Calculated properties

Sn2SeTe (P4/mmm), constrained to the Ge2SeTe lattice | PBEsol | frequency of the lowest Γ-point optical mode (negative values denote imaginary frequencies): 24.78 cm-1
MnHfSb2 (P-3m1) | r2SCAN | atomic volume: 23 Å³ per atom
TiW2CrN4 (P3m1), -2.4% biaxial strain parallel to (0001) | r2SCAN | cell length a: 2.770 Å | cell length c: 22.30 Å | D_calc: 11.73 g/cm^3 | mean nearest-neighbour distance: 2.102 Å | shortest Cr–neighbor distance in the first coordination shell: 2.006 Å | maximum first-shell Cr–neighbour separation r_max: 2.095 Å
Hf2PtS2Se4 (Cm), under uniaxial strain of +1% in the [001] direction | r2SCAN+D3(BJ) | atomic volume: 23 Å³ per atom
silver thioarsenate (Pmn2_1), +4.5% shear, axes [100] and [010] | MS-B86bl | CBM effective mass: 0.16 m_0
TaTcIrAl (P-43m) | r2SCAN | ΔHf: -0.8 eV atom⁻¹
HfNi3Si4 (Pm), -4.5% biaxial strain parallel to (010) | r2SCAN-L | near-Fermi-level density of states (DOS, window half-width ≈ 0.2 eV): 0.470 states/eV per atom | elastic strain energy: 47.04 meV per atom | avg. in-plane stress (+ = tension): -11.82 GPa
SnGeO4 (I-4m2) | GW (G₀W₀@PBE) | calculated Eg (direct): 3.981 eV
CsLiZrF6 (P312), -3% biaxial strain in the (0001) plane | HSE06 | CBM effective mass: 0.65 m_0
SeTe (C2/m) | r2SCAN+D3(BJ) | near-Fermi-level density of states (DOS, window half-width ≈ 0.2 eV): 0.272 states/eV per atom | average electron speed at the Fermi level: 8.051 10⁵ m/s
Mg2Pb4I11Br (Pm) | DD-r2SCANH+SOC | calculated band gap Eg: 2.7 eV
C4H6N2O4 (P-1), at 1 GPa | rVV10 | atomic volume: 8 Å³ per atom; vs experiment: C4H6N2O4 (P-1) at ambient pressure: volume = 9.08 Å³/atom (150 K, diffraction)
B8 magnesium telluride, +1.5% biaxial strain parallel to (0001) | LDA | calculated band gap Eg: 0.6 eV; vs experiment: unstrained MgTe (zincblende, F-43m): band gap = 3.4 eV (direct, low temperature)
Cs2InBiBr6 (Fm-3m) | B3LYP | calculated Eg (direct): 1.812 eV
NbTiMoS6 (P3m1), +1% biaxial strain parallel to (0001) | r2SCAN+D3(BJ) | elastic strain energy: 2.881 meV per atom | avg. in-plane stress (+ = tension): 2.469 GPa
ScFeSb (P6_3mc) | SevenNet-0 (machine-learned potential) (remark: doubtful: it relaxed to a cell whose proportions differ from the given one's by over 8%) | polycrystalline shear modulus in the Voigt-Reuss-Hill approximation: 31.30 GPa | E_Hill: 83.66 GPa | C11: 133.0 GPa | C12: 84.20 GPa | C13: 56.54 GPa | C33: 115.5 GPa